| crystal | space group | case | measured | theory | remark | result |
|---|---|---|---|---|---|---|
| Al₂Sn₂O₅ | No. 2 | - | - | r2SCAN+rVV10 | - | density 5.01 g/cm³; decomposition energy ΔEd (compound minus competing phases) 81 meV per atom; cohesive energy 5.63 eV atom⁻¹ |
| ZrTiMn₂Ge₂ | No. 189 | - | - | r²SCAN | - | shear elastic modulus 77 GPa; modulus of elasticity 189 GPa |
| LaCuSb₂O₅ | No. 7 | - | - | r2SCAN+rVV10 | - | magnetization M 0.00 Bohr magnetons per atom |
| Lu₂ZrO₅ | No. 1 | - | - | r²SCAN | - | theoretical band gap 4.54 eV |
| HgSnAs₂ | No. 122 | - | - | HSE06 | - | theoretical band gap 0.00 eV |
| ScOsO₄ | No. 109 | - | - | r²SCAN | - | bulk modulus B 219 GPa |
| CsCuTe₄ | No. 19 | - | - | r2SCAN+rVV10 | - | bulk modulus B 19 GPa |
| Zn₃InSi | No. 147 | spin-paired calculation | - | r²SCAN | - | E_f 0.05 eV atom⁻¹ |
| Ag₂Hg₂GeO₅ | No. 13 | - | - | r2SCAN+rVV10 | - | density 8.24 g/cm³; decomposition energy ΔEd (compound minus competing phases) 58 meV per atom; cohesive energy 3.36 eV atom⁻¹ |
| Mn6AlSb | P4/mmm | (100) surface | - | r²SCAN | - | surface energy 1.40 J m-2 |
| MnPt2 | I41/amd | - | - | r²SCAN | - | E_f -0.60 eV atom⁻¹ |
| Mn₃Zn₂Ge₅ | No. 123 | - | - | r²SCAN | - | E_f 0.11 eV atom⁻¹ |
| Zr₂Se₅ | No. 11 | - | - | r2SCAN+rVV10 | - | magnetization M 0.00 Bohr magnetons per atom |
| CuP | No. 139 | spin-paired calculation | - | r2SCAN+rVV10 | - | E_f -0.03 eV atom⁻¹ |
| Lu2In3P5 | Pm | no spin | - | r2SCAN+rVV10 | - | E_f -0.85 eV atom⁻¹ |
| TiTaC | No. 156 | - | - | r²SCAN | the magnetic order is undecided | largest local moment 0.14 μB; magnetization 0.15 T; magnitude of the spin polarization at the Fermi level 35 % |
| MnNi₆Be₃Si₂ | No. 123 | - | - | r²SCAN | - | shear elastic modulus 82 GPa; modulus of elasticity 215 GPa |
| Rh(BF₄)F₂ | No. 14 | - | - | r²SCAN | - | E_f -2.37 eV atom⁻¹ |
| Mg₃RuO₆ | No. 148 | - | - | r²SCAN | - | largest local moment 1.25 μB; magnetization 0.22 T; magnitude of the spin polarization at the Fermi level 100 %; energy advantage of parallel spin alignment over the best alternative arrangement 43 meV per magnetic atom |
| cristobalite-type BPO4 | I-4 | - | electronic permittivity = 2.7 (tetragonal I-4, single crystal, in the basal plane, 300 K, FTIR reflectivity) | r²SCAN | - | high-frequency dielectric constant ε∞ (r2SCAN) 2.53 |
| FePdF₄ | No. 147 | - | - | r2SCAN+U | - | E_f -2.03 eV atom⁻¹ |
| BaMnCrO₆ | No. 11 | - | - | r2SCAN+U | - | theoretical minimum direct energy gap 1.19 eV |
| CaC₂As₂ | No. 6 | - | - | r²SCAN | - | volume 17.7 Å³ per atom |
| LiMnOs3 | P-1 | - | - | r²SCAN | - | volume 14.9 Å³ per atom |
| Ba2Sr3O5 | P-3m1 | - | - | r²SCAN | - | density 5.56 g/cm³; decomposition energy ΔEd (compound minus competing phases) 13 meV per atom; cohesive energy 5.24 eV atom⁻¹ |
| olivine-type Ca₂SiS₄ | - | - | - | r2SCANh | - | theoretical band gap 4.22 eV |
| Au₂SnMoS₆ | No. 1 | - | - | r2SCAN+rVV10 | - | volume 22.2 Å³ per atom |
| BaYNiO4 | P-1 | - | - | r2SCAN+U | - | density 6.23 g/cm³; decomposition energy ΔEd (compound minus competing phases) 58 meV per atom |
| BaB₈ | No. 229 | - | - | r²SCAN | - | shear elastic modulus 128 GPa; modulus of elasticity 299 GPa |
| Ca₇La₂SmLuO₉ | No. 65 | - | - | r2SCAN0 | - | density 5.31 g/cm³; decomposition energy ΔEd (compound minus competing phases) 67 meV per atom |
| GeSe₂S | No. 19 | - | - | r²SCAN | - | magnetization M 0.00 Bohr magnetons per atom |
| NiFe₂Cl₆ | No. 5 | - | - | r2SCAN+U+rVV10 | - | density 3.36 g/cm³; decomposition energy ΔEd (compound minus competing phases) 2 meV per atom |